Calculated properties

compound, space group, system, method, remark, result, expt.
ZrNiSi2, P4/mmm, -, GGA-PBEsol, -, electronic density of states near the Fermi level (within about 0.2 eV) 0.473 states/eV per atom, -
monoclinic Y3Sc2AlN6, Cm, (100) plane strained biaxially by -0.8%, r²SCAN, -, unit cell dimension a 14.74 Å; lattice constant b 3.233 Å; unit-cell edge length c 6.480 Å; density 5.146 g/cm³; avg. NN distance rNN 2.205 Å; shortest Sc–X distance (X in the first shell) 2.177 Å, -
WS2, -, "two-dimensional (2D) nanosheet, uniaxial Δa/a0 = +3%, with a the shortest lattice vector", GGA-PBE, -, theoretical band gap 0.00 eV, -
trigonal ZrTaNb4N6, P3m1, (0001) plane strained biaxially by +0.75%, GGA-PBEsol, -, unit cell dimension a 3.003 Å; unit-cell edge length c 16.49 Å; density 9.384 g/cm³; avg. NN distance rNN 2.198 Å; shortest Nb–X distance (X in the first shell) 2.173 Å; d_max from Nb to its first coordination shell 2.226 Å, -
monoclinic LaSc2AlN4, P2/m, -, GGA-PBE, -, density 5.013 g/cm³; avg. NN distance rNN 2.204 Å; unit cell dimension a 5.785 Å; lattice constant b 3.224 Å; unit-cell edge length c 5.975 Å; lattice angle β of the conventional cell 112.1 degrees, -
ferroelectric orthorhombic ZrO2, -, -, GGA-PBE, doubtful, me* 1.93 m_0, -
trigonal ordered SnS0.2Se1.8, P3m1, -, HSE06@PBE, -, theoretical Eg^dir 1.348 eV, -
orthorhombic SnPb2S3, Immm, (001) plane strained biaxially by +3%, GGA-PBE, -, softest optical mode frequency at q = 0 (negative if unstable) -102.9 1/cm, -
B1 PbS, -, "+1.5% strain along the [001] axis, no transverse cell relaxation", GGA-PBE, -, theoretical Eg^dir 0.358 eV, "unstrained PbS (rocksalt, Fm-3m): smallest direct gap = 0.41 eV (300 K, direct)"
cubic BaZrO3, -, -, GLLB-SC, -, me* 0.60 m_0, -
tetragonal CuS, P4_2/mmc, under 20 GPa pressure, LDA, -, average volume per atom 14.5 Å3/atom, "CuS (P63/mmc) at ambient pressure: volume = 16.96 Å³/atom (295 K, diffraction)"
orthorhombic Ag4CuNiGe2, Pmm2, -, MACE-MPA-0 (machine-learned potential), without LO-TO splitting, top zone-centre optical mode 177 1/cm, -
tetragonal Fe2PtNi5, P4/mmm, "ε_[001] = +1%, uniaxial", GGA-PBEsol, -, "electronic density of states near the Fermi level (within about 0.2 eV) 0.808 states/eV per atom; spin polarization near the Fermi level -59.67 %; largest local magnetic moment (spin contribution) 2.914 Bohr magnetons; strain energy 0.656 meV/atom; σ (uniaxial, tension positive) 1.866 GPa", -
monoclinic RuCu3Al8, C2, -, GGA-PBEsol, -, average volume per atom 14.7 Å3/atom, -
orthorhombic Ti2NbCN2, Amm2, "(100) plane strained biaxially by +1%, remaining dimensions unchanged", GGA-PBE, -, electronic density of states near the Fermi level (within about 0.4 eV) 0.395 states/eV per atom, -
monoclinic ordered WSe1.25Te0.75, Cm, -, PET-MAD-S 1.6+D3(BJ) (machine-learned potential), -, average volume per atom 22.6 Å3/atom, -